{"formula": "orthorhombic Eu₂Si", "sg": "Pnma", "measured": "volume 30.87 Å³/atom (diffraction)", "xc": "r2SCAN", "volume [Å³ per atom]": 29.2}
{"formula": "triclinic C₈H₁₂CuN₆O₄", "sg": "P-1", "xc": "r²SCAN+rVV10", "volume [Å³ per atom]": 9.5}
{"formula": "hexagonal MnCu₆Zn", "sg": "P-6m2", "xc": "r2SCAN", "volume [Å³ per atom]": 12.1}
{"formula": "RbTl4Cl5", "sg": "Immm", "xc": "r²SCAN+rVV10", "volume [Å³ per atom]": 32.7}
{"formula": "RbPuSeS", "sg": "R3m", "xc": "r²SCAN+rVV10", "volume [Å³ per atom]": 30.2}
{"formula": "Nb6MoRu5", "sg": "Immm", "xc": "r2SCAN", "volume [Å³ per atom]": 15.9}
{"formula": "NaBa2AlP3", "sg": "C2/m", "xc": "r²SCAN+rVV10", "volume [Å³ per atom]": 26.4}
{"formula": "YbMo6S8", "sg": "R-3", "measured": "volume 18.36 Å³/atom (diffraction)", "xc": "r2SCAN", "volume [Å³ per atom]": 18.4}
{"formula": "cubic Cs₄BrCl₃", "sg": "Pm-3m", "xc": "r²SCAN+rVV10", "volume [Å³ per atom]": 43.0}
{"formula": "monoclinic K₃La₂AcTe₆", "sg": "C2/m", "xc": "r²SCAN+rVV10", "volume [Å³ per atom]": 39.2}
{"formula": "hexagonal Sr₃AsP₂", "sg": "P-62m", "xc": "r²SCAN+rVV10", "volume [Å³ per atom]": 29.0}
{"formula": "monoclinic V₃Cl₈", "sg": "C2/m", "xc": "r²SCAN+U+rVV10", "volume [Å³ per atom]": 22.6}
{"formula": "hexagonal HfNiCuAl", "sg": "P-6m2", "xc": "r2SCAN", "volume [Å³ per atom]": 14.6}
{"formula": "monoclinic FePd₃Au", "sg": "C2/c", "xc": "r2SCAN", "volume [Å³ per atom]": 15.0}
{"formula": "cubic TiNiCu₂", "sg": "F-43m", "xc": "r2SCAN", "volume [Å³ per atom]": 12.3}
{"formula": "Tl3CrSn2Se6", "sg": "C2/m", "xc": "r²SCAN+rVV10", "volume [Å³ per atom]": 25.9}